Benchmark for C7H5CuN5O3 (P-1)

Volume
- calculated, r2SCAN+rVV10: 10.33 Å³/atom
- measured: 11.12 Å³/atom (293 K, diffraction)